Calculated properties

[PBEsol] SnSi3C4 (Amm2), +1.6% uniaxial strain along [100]: frequency of the lowest Γ-point optical mode (negative values denote imaginary frequencies) = 153.8 cm-1
[PBEsol] PtHfGe (F-43m), on the lattice of TiPtGe: isotropic Poisson ratio (VRH) = 0.360, polycrystalline P-wave velocity = 4.980 km s⁻¹, isotropic aggregate VS = 2.331 km s⁻¹, Debye temperature from elastic constants = 302.4 K
[HSE06@PBE] Hg2P3Cl (C2/c): theoretical band gap Eg = 1.66 eV
[SevenNet-0 (machine-learned potential)] Li2Na2SSe (R3m): elastic stiffness constant C44 = 14.62 GPa
[LDA] Nb2CN (I4/mmm): theoretical band gap Eg = 0.00 eV
[PBE] WC-type NbN (P-6m2), -3.6% biaxial strain in the (10-10) plane: frequency of the lowest Γ-point optical mode (negative values denote imaginary frequencies) = 552.2 cm-1
[r²SCAN] Al3GaInN5 (R3m), -2% biaxial strain in the (0001) plane: CBM effective mass = 0.28 m_0
[LDA] rutile HfO2 (P42/mnm): frequency of the lowest Γ-point optical mode (negative values denote imaginary frequencies) = 97.69 cm-1, average electronic part of the relative permittivity = 4.756, orientationally averaged refractive index in the long-wavelength limit = 2.181, Δn (ne − no) = 0.134 [lab value: HfO2 (phase not stated): electronic permittivity 4 (from refractive index squared), refractive index 1.95 (infrared)]
[r²SCAN] Ta3Sn (Pm-3m) (remark: doubtful): Fermi velocity averaged over the Fermi surface = 3.065 10⁵ m/s
[HSE06] BiInBr6, sheet, +4.8% biaxial strain in its plane: theoretical direct band gap = 4.125 eV
[PBE] β-BeO, +1% biaxial strain in the (001) plane: frequency of the lowest Γ-point optical mode (negative values denote imaginary frequencies) = 191.5 cm-1, average electronic part of the relative permittivity = 3.021 [lab value: unstrained BeO (P63mc): electronic permittivity 3 (optical dielectric constant)]
[HSE06@PBE] Sn2LaNaO6 (P4/mmm): theoretical direct band gap = 3.482 eV
[MACE-MPA-0 (machine-learned potential)] GeSc2Te4 (I-4m2), +0.8% biaxial strain in the (001) plane: average volume per atom = 30.0 Å^3/atom
[r²SCAN] Mo3WN2 (C2/m), +2% biaxial strain in the (010) plane: unit-cell parameter a = 9.379 Å, b lattice parameter = 4.191 Å, c-axis length = 8.572 Å, density = 11.07 g cm⁻³, mean nearest-neighbor separation = 2.120 Å, shortest N–neighbor distance in the first coordination shell = 2.103 Å
[PBE] CdS (P63mc), at 1 GPa (remark: doubtful): low-frequency dielectric constant = 10.0 [lab value: CdS (wurtzite, zincblende) at ambient pressure: static permittivity 8.9 (300 K)]
[GW (G0W0@PBE)] HfSSe (P3m1), +1.5% biaxial strain in the (0001) plane, other dimensions held: theoretical band gap Eg = 1.55 eV
[PBE] AlRbO2 (Pna21), -1% biaxial strain in the (001) plane: longest Rb–neighbour distance in the first coordination sphere = 3.148 Å, strain perpendicular to the (001) plane = 1.279 %
[PBE] Hg2SbCl (R3m): average volume per atom = 36.0 Å^3/atom
[r²SCAN] BaS2 (C2/c) (remark: doubtful): reciprocal of the direction-averaged inverse hole effective mass = 1.554 m_0
[PET-OMat-S (machine-learned potential)] Al2IrNb (I-4m2): E_form = -0.48 eV/atom
[PBE] CuNiCo (P3m1), -3% uniaxial strain along [1-100]: net magnetization = 0.72 Bohr magnetons per atom
[PBE] jervisite (ScNaSi2O6): average volume per atom = 11.7 Å^3/atom [lab value: volume 11.38 Å³/atom (diffraction)]
[PBE] Zn4S2SeTe (P3m1) (remark: without LO-TO splitting): highest optical phonon frequency at Γ = 312 cm-1
[MACE-MPA-0 (machine-learned potential)] ScSi2TaO8 (I-4m2): Voigt–Reuss–Hill shear modulus = 95.43 GPa, Young's modulus (Voigt–Reuss–Hill average) = 248.0 GPa, elastic stiffness constant C11 = 363.4 GPa, elastic stiffness constant C12 = 78.40 GPa, elastic stiffness constant C13 = 134.9 GPa, elastic stiffness constant C33 = 456.5 GPa